Calculated properties

Compound	Space group	Case	Functional	Result	observed
TlSbF6	C2/m, monoclinic	-	r²SCAN50	theoretical smallest direct gap 8.337 eV	-
Sr4Sb2O	I4mm, tetragonal	+2.4% biaxial (001) strain at constant perpendicular cell length	DD-RSH-CAM	theoretical smallest direct gap 2.022 eV	-
ordered In0.25Ga0.5Al0.25As	P-42m, tetragonal	-	LDA	theoretical smallest direct gap 0.491 eV	-
cubic GaN	-	-1.2% biaxial strain parallel to (110)	HSE12s	theoretical smallest direct gap 3.293 eV	unstrained GaN (zincblende, F-43m): band gap = 3.28 eV
Ga3BN2P2	P-4m2	on the lattice of Al3BN2P2	HSE06	theoretical smallest direct gap 1.165 eV	-
Li2Mg2TlGaO6	C2	-	HSE06	theoretical smallest direct gap 3.555 eV	-
Li2MgI4	C2/m, monoclinic	-	LC-ωPBE	theoretical smallest direct gap 9.189 eV; shear modulus (Hill average) 8.31 GPa; Young's modulus (Hill average) 21.15 GPa; Poisson's ratio (Hill average) 0.273; longitudinal speed of sound in a polycrystal 2.585 km/s; transverse speed of sound in a polycrystal 1.444 km/s	-
Ca3SSe2	P-3m1, trigonal	under an applied pressure of 2 GPa	optPBE-vdW	theoretical smallest direct gap 2.932 eV	-
MgTe2	Pnnm, orthorhombic	-	HSE06	theoretical smallest direct gap 1.471 eV	-
ordered Cd0.25Zn0.75O	P-4m2, tetragonal	-	B3LYP	theoretical smallest direct gap 2.179 eV	Cd0.25Zn0.75O (alloy, P63mc): band gap = 2.46 eV (film, near-band-edge luminescence)
CuF3	P6_322, hexagonal	-3% biaxial (10-10) strain at constant perpendicular cell length	HSE06	theoretical smallest direct gap 0.429 eV; energy relative to the unstrained cell -49.21 meV/atom; mean in-plane stress, positive in tension -5.351 GPa	-
Ge2Y2S5	P-3m1, trigonal	keeping the Ge2Bi2S5 lattice	HSE06	theoretical smallest direct gap 1.465 eV	-